Ba$_2$ZrTiO$_6$ in P4mm, tetragonal; HSE06 (remark: doubtful: the cell may not be fully relaxed); calculated band gap: 3.35 eV [experiment: Ba2ZrTiO6 (alloy, Pm-3m): band gap = 3.3 eV (diffuse reflectance)]
CdZnTe$_2$ in P4/mmm, tetragonal; LAK; calculated band gap: 0.00 eV